Computed values

Crystal & Symmetry & Functional & Atomic volume [A^3/atom] & observed \\
\hline
NbP & P$\bar{6}$m2 & r2SCAN meta-GGA & 16.0 & - \\
Si$_3$As$_4$ & I$\bar{4}$2m & r2SCAN+rVV10 & 21.6 & - \\
IrSnS & P2$_1$/c & r2SCAN meta-GGA & 18.9 & - \\
TaTiN$_2$ & P4/mmm & r2SCAN meta-GGA & 10.1 & - \\
Al$_3$Sr & P6$_3$/mmc & r2SCAN meta-GGA & 21.9 & - \\
CuCa$_2$ & Pnma & r2SCAN+rVV10 & 30.1 & - \\
Au$_3$La$_5$ & P6$_3$/mcm & r2SCAN meta-GGA & 30.1 & - \\
CdSmCsTe$_3$ & Cmcm & r2SCAN+rVV10 & 37.7 & volume 37.87 Å³/atom (293 K, diffraction) \\
SrGaGe2 & Cmcm & r2SCAN meta-GGA & 23.5 & - \\
La$_2$SbI$_2$ & R$\bar{3}$m & rev-vdW-DF2 & 38.7 & - \\
PtRh$_3$LaB & P6/mmm & r2SCAN meta-GGA & 15.9 & - \\
Pd$_3$NaO$_4$ & Pm$\bar{3}$n & r2SCAN meta-GGA & 11.4 & - \\